Calculated properties

Compound & Space group & experiment & Method & Remark & Computed band gap [eV] \\
\hline
monoclinic DyLiO$_2$ & P2$_1$/c & - & DFT-r2SCAN & 4f levels left out & 4.65 \\
trigonal TaZn$_2$N$_3$ & P31m & TaZn2N3 (alloy, P63mc): band gap = 2.4 eV (film, UV-Vis absorption) & DFT-HSE06 & - & 2.77 \\
monoclinic ZrSmF$_7$ & P2$_1$ & - & DFT-HSE06 & 4f levels left out & 8.45 \\
tetragonal Ca$_3$BN$_3$ & P4/mmm & - & DFT-HSE06 & - & 1.31 \\
tetragonal TiMg$_2$O$_4$ & I4/mmm & - & DFT-r2SCAN & - & 2.02 \\
layered monoclinic GeS$_2$ & - & GeS2 (phase not stated): band gap = 3.4 eV & DD-r²SCANH with spin-orbit coupling & - & 4.19 \\
orthorhombic GaLuN$_2$ & Pna2$_1$ & - & DFT-HSE06 & - & 3.62 \\
tetragonal GaInAg$_2$S$_4$ & I-4 & - & r²SCAN+rVV10 & - & 1.14 \\
cubic CsI & Fm-3m & CsI (Pm-3m): band gap = 6.2 eV & G0W0 with spin-orbit coupling & - & 6.20 \\
Na2ReBr6 & P-31m & - & DFT-HSE06 & - & 2.82 \\
Sb4(AsO4)(PO4)3 & Cm & - & DFT-HSE06 & - & 4.75 \\
hexagonal GaLuO$_3$ & P6$_3$cm & - & DFT-HSE06 & - & 4.62 \\